Simulation summary

[GGA-PBEsol] Au₇Cu intermetallic (space group C2/m), biaxially strained by +3% in the (100) plane (remark: doubtful: the k-mesh, or the interpolation on it, may be too coarse): near-Fermi-level density of states (DOS, window half-width ≈ 0.2 eV) = 0.293 states/eV per atom
[r²SCAN] lanthanum boride (LaB₆) (space group Pm-3m), biaxially strained by -2% in the (111) plane: volume per atom = 10.0 Å3/atom; vs experiment: unstrained LaB6 (Pm-3m): volume 10.26 Å³/atom (diffraction)
[r²SCAN] CrVO3 (space group R3c) (remark: doubtful: two programs disagree under PBEsol): ρ = 5.025 g/cm^3, nearest-neighbor distance averaged over all atoms = 1.971 Å, lattice parameter a = 5.031 Å, lattice constant c = 13.65 Å, average Cr-site bond length (6 nearest neighbors) = 2.010 Å
[PBE+D3(BJ)] ordered Hf₀.₅Zr₀.₅S₂ (space group P-3m1), biaxially strained by +1.2% in the (0001) plane: harmonic mean of the directional hole effective masses = 0.665 m0, energy relative to the unstrained structure = 2.998 meV/atom, mean in-plane stress σ∥ (positive = tensile) = 1.906 GPa
[r²SCAN] scandium thallium sulfide (ScTlS₂) (space group P6₃/mmc), +3.6% [0001]/[1-100] shear strain: harmonic mean of the directional hole effective masses = 0.349 m0, energy relative to the unstrained structure = 2.490 meV/atom, shear stress σs = 0.941 GPa
[SevenNet-0 (machine-learned potential)] In₂GaP₂As (space group Imm2): E_f = -0.27 eV/atom
[PBE+D3(BJ)] W₃ZrS₄Se₄ (space group P-6m2): volume per atom = 19.4 Å3/atom
[GGA-PBEsol] beta-TeO₃, (0001) biaxial strain, ε∥ = -4.5%, ε⊥ = 0: nearest-neighbor distance averaged over all atoms = 1.915 Å, minimum distance from Te to its nearest neighbors = 1.915 Å, maximum distance from Te to its first-shell neighbors = 1.915 Å